## BaMg2Bi2 (P-3m1)
DFT (PBEsol) results
V/N: 33.3 A^3/atom
experiment: volume 33.63 Å³/atom (diffraction)

## ScGaSe₂Te (R3m, no. 160)
r2SCAN+rVV10 results
V/N: 25.1 A^3/atom

## Al2SeS (R3m), at 3 GPa
MACE-MPA-0+D3(BJ) (machine-learned potential) results
V/N: 21.3 A^3/atom

## LaAgTa₂O₇ (I4̄m2, no. 119), uniaxial [110] strain of -1%
DFT (PBE) results
V/N: 15.1 A^3/atom